First-principles data

Within r²SCAN, Mo2RhCo [P4/mmm] is found to have a ΘD (elastic) of 503.6 K.
C2H6Zn [P21/c] was studied in RPA@r²SCAN, where its formation energy per atom equals -0.04 eV per atom.
Within r²SCAN, monoclinic ordered Hf₀.₅Ti₀.₅Pt₅ [#12] is found to have a formation energy per atom of -0.72 eV per atom.
Within vdW-DF, rhombohedral CrTi₂HfN₄ [#160] is found to have a DOS within ~0.2 eV of EF of 0.330 states/eV per atom, a spin polarisation near the Fermi level of -23.03 % and a maximum spin magnetic moment on a single atom of 2.195 Bohr magnetons.
Within N12, Sc6Bi2SbS3 [C2/m] (on the lattice of Sc6Bi2SbSe3) is found to have a DOS within ~0.4 eV of EF of 0.566 states/eV per atom.
rhombohedral Pb₄CdS₂Se₃ [#160] was studied in GGA-PBEsol, where its volume equals 26.0 Å³/atom.
Within TM, 1T-titanium diselenide (remark: doubtful: it includes the strain energy of another functional's geometry) is found to have a formation energy per atom of -1.18 eV per atom.
Within GGA-PBEsol, tetragonal Zn₅In₂S₈ [#119] (-0.8% strain applied along the [110] axis) is found to have a volume of 21.1 Å³/atom.
Within SCAN, normal spinel magnesium aluminum oxide ((110) biaxial strain, ε = -0.5%) is found to have a me* of 0.39 m₀.
C6H12AgN2O8 [P-1] was studied in r²SCAN, where its DOS within ~0.4 eV of EF equals 0.097 states/eV per atom.
Na2ScCrO4 [P2/m] was studied in r²SCAN, where its calculated electronic band gap equals 2.37 eV.
hexagonal Rb₂KAs [#194] was studied in LDA, where its DOS within ~0.2 eV of EF equals 0.742 states/eV per atom.
Within HSE06+D3, trigonal S (sulphur) [#154] ((11-20) biaxial strain, ε = +3%) is found to have a calculated smallest direct gap of 3.298 eV, a hole effective mass (harmonic mean over directions) of 1.513 m₀, an elastic strain energy of 9.944 meV per atom and an average in-plane stress (tensile positive) of 1.996 GPa.
Within LAK, tetragonal Ir₂CoAl₃ [#123] (remark: doubtful: it includes the strain energy of another functional's geometry) is found to have a formation energy per atom of -0.89 eV per atom.
monoclinic C₅FeO₅ [#15] (P = 4 GPa) was studied in r²SCAN+rVV10, where its volume equals 12.4 Å³/atom. In experiments on C5FeO5 (C2/c) at ambient pressure, the volume is 16.01 Å³/atom (diffraction).
Within HSE, cubic Ba₂ZnSeO₆ [#225] (-1.2% strain applied along the [001] axis) is found to have a volume of 12.6 Å³/atom.
trigonal TiMoSi₂C₄ [#156] was studied in r²SCAN, where its bulk modulus K equals 206 GPa.
C23H25NO4 [P-1] was studied in rVV10 (remark: doubtful: the cell isn't fully relaxed; without LO-TO splitting), where its highest-frequency Γ mode without LO–TO splitting equals 3163 1/cm.
Within SCAN+rVV10, trigonal ordered Ge₁.₇₅Si₀.₂₅C [#156] is found to have a volume of 15.0 Å³/atom.
Within vdW-DF2, Pt2S3 [R-3m] (at 4.5 GPa) is found to have a DOS within ~0.2 eV of EF of 0.240 states/eV per atom.
Within r²SCAN, orthorhombic Bi₂SbSe₄ [#74] (using the Bi₂SbTe₄ cell parameters) is found to have a DOS within ~0.4 eV of EF of 0.418 states/eV per atom.
CaTiF6 [Fm-3m] was studied in DD-r²SCANH, where its calculated smallest direct gap equals 10.78 eV.
cubic Sr (strontium) [#229] ((111) biaxial strain, ε = -0.75%) was studied in LDA, where its DOS within ~0.2 eV of EF equals 0.989 states/eV per atom, its average Fermi velocity equals 3.325 10⁵ m/s, its elastic strain energy equals 0.674 meV per atom and its average in-plane stress (tensile positive) equals -0.289 GPa.
Sn3Cl4Br2 [P-3m1] was studied in GLLB-SC, where its calculated smallest direct gap equals 3.876 eV.